{"formula": "SrGeTeO6", "sg": "P312", "xc": "r2SCAN", "atomic volume [A^3/atom]": 13.5, "lab value": "volume = 13.34 Å³/atom (diffraction)"}
{"formula": "SrGa2S4", "sg": "I422", "xc": "PET-MAD-S 1.6+D3(BJ) (machine-learned potential)", "K0 [GPa]": 42}
{"formula": "Sn2GePb5", "sg": "Pm", "xc": "PET-MAD-S 1.6 (machine-learned potential)", "remark": "without LO-TO splitting", "maximum zone-center phonon frequency (no LO-TO splitting) [cm-1]": 179}
{"formula": "TiCuAl4", "sg": "P3m1", "xc": "LDA", "calculated electronic band gap [eV]": 0.00}